{"compound": "Sr3ZrTiRuO9", "space_group": "P3m1", "system": "-2.4% uniaxial strain along [0001]", "method": "HSE06", "remark": "doubtful: the cells may be in different spin or electronic states, so their differences needn't come from the stated change", "maximum local spin moment [Bohr magnetons]": 1.152}
{"compound": "CdCl2-type NiCl2", "system": "P = 3 GPa", "method": "rev-vdW-DF2", "maximum local spin moment [Bohr magnetons]": 1.410, "experimental value": "NiCl2 (R-3m) at ambient pressure: ordered moment = 2.11 μB (for Ni)"}